crystal	space group	case	method	remark	result	experimental value
hexagonal BaZnSi	#194	-	r2SCAN meta-GGA	-	ρ_calc 4.75 g/cm^3; E_coh 3.19 eV per atom; total density of states (TDOS) at EF 0.22 per eV per atom	-
hexagonal Dy3TiBi5	#193	compare: mixture	DFT (PBEsol)	4f levels left out	GGA-PBEsol atomic volume 26.21 A^3/atom; E_f (PBEsol) -0.674 eV per atom	-
Ca2LaH7	P3m1	-	r2SCANh	-	calculated bandgap 1.3 eV	-
KCuSe	P63/mmc	-	optB86b-vdW	-	mean atomic volume 24 A^3/atom	volume = 24.06 Å³/atom (diffraction)
Mn5C2	C2/c	-	r2SCAN meta-GGA	-	enthalpy of formation 0.0 eV per atom	-
trigonal Cs2PbF6	#164	-	HSEsol	-	calculated bandgap 6.0 eV	-
hexagonal CdTl2C6Se2	#186	-	r2SCAN+rVV10	-	bulk modulus 60 GPa	-
HgCl	P21/c	-	r2SCAN+rVV10	-	mean atomic volume 26 A^3/atom	HgCl (I4/mmm): volume = 27.35 Å³/atom (diffraction)
hexagonal Gd2TlN	#194	-	r2SCAN meta-GGA	-	bulk modulus 83 GPa	-
CsAuGa	I-42m	-	r2SCAN meta-GGA	-	mean atomic volume 35 A^3/atom	-
orthorhombic CsLaCdTe3	#63	-	r2SCAN meta-GGA	-	minimum directional electron effective mass 0.32 mₑ; heaviest principal electron mass 1.44 mₑ; electron density-of-states effective mass 0.57 mₑ; vertical energy gap from the conduction band edge to the next band up 0.42 eV; minimum CB to CB+1 separation ΔE_min around the CBM 0.13 eV; energy of the lowest opposite-spin conduction state above the conduction band minimum 0.00 eV	-
CuTa3S6	Cm	-	r2SCAN meta-GGA	-	ρ_calc 7.23 g/cm^3; E_coh 5.67 eV per atom; total density of states (TDOS) at EF 0.489 per eV per atom	-
tetragonal YTiSi	#129	-	r2SCAN+D4	-	magnetic moment 0.2 Bohr magnetons per atom	-
monoclinic Sc7Mg3Zr2Si8	#10	-	r2SCAN meta-GGA	-	largest atomic magnetic moment 0.11 Bohr magnetons; magnetisation μ0M 0.02 T; modulus of the electron spin polarization P(EF) 6 %; energy of the lowest non-ferromagnetic order relative to the ferromagnetic state 2 meV per magnetic atom	-
Ba2TeF2	I4/mmm	-	r2SCANh	-	enthalpy of formation -3.4 eV per atom	-
RbAlW2O8	P-3m1	-	r2SCAN meta-GGA	-	ρ_calc 5.01 g/cm^3; decomposition energy (negative if stable) 14 meV/atom; E_coh 6.14 eV per atom	-
NaMnO2	Cmmm	-	r2SCAN meta-GGA	-	mean atomic volume 11 A^3/atom	NaMnO2 (C2/m): volume = 10.70 Å³/atom (diffraction)
orthorhombic EuICl	#62	-	r2SCAN+rVV10	-	ρ_calc 5.90 g/cm^3; decomposition energy (negative if stable) -36 meV/atom; E_coh 4.10 eV per atom	-
orthorhombic Sr(OCN)2	#43	-	DFT (PBE)	-	ρ_calc 2.66 g/cm^3; decomposition energy (negative if stable) 106 meV/atom; E_coh 6.02 eV per atom	-
CsAsCl4	P-1	-	r2SCAN+rVV10	-	ρ_calc 3.18 g/cm^3; decomposition energy (negative if stable) 95 meV/atom; E_coh 2.87 eV per atom	-
triclinic Cu2Ni3SnS6	#1	-	r2SCAN meta-GGA	-	mean atomic volume 18 A^3/atom	-
tetragonal Lu2O2IBr	#99	-	HSEsol	-	magnetic moment 0.0 Bohr magnetons per atom	-
tetragonal WReB	#127	-	r2SCAN meta-GGA	-	mean atomic volume 12 A^3/atom	-
tetragonal Sc2GeF8	#129	-	HSE06 hybrid DFT	-	calculated smallest direct band-gap energy Eg,dir 6.03 eV	-
tetragonal BaAl2Ge2	#139	-	HSE06 hybrid DFT	-	calculated bandgap 0.0 eV	-
Li5Cu3S4	P-43m	-	HSE06 hybrid DFT	-	calculated smallest direct band-gap energy Eg,dir 2.87 eV	-
monoclinic Mg2Al2Se5	#4	-	HSE06 hybrid DFT	-	calculated smallest direct band-gap energy Eg,dir 3.64 eV	-
cubic CsTlPdF6	#216	-	r2SCAN+rVV10	-	enthalpy of formation -2.1 eV per atom	-
tetragonal CaPt4Si3	#123	-	r2SCAN meta-GGA	-	mean atomic volume 17 A^3/atom	-
cubic Ni4CuAl3	#229	-	DFT (PBE)	-	ρ_calc 6.62 g/cm^3; decomposition energy (negative if stable) 23 meV/atom; E_coh 4.61 eV per atom; total density of states (TDOS) at EF 0.56 per eV per atom	-
WC-type ZrS	P-6m2	-	r2SCAN meta-GGA	-	enthalpy of formation -1.9 eV per atom	-
LiYS2	R-3m	-	HSE06 hybrid DFT	-	calculated bandgap 2.8 eV	-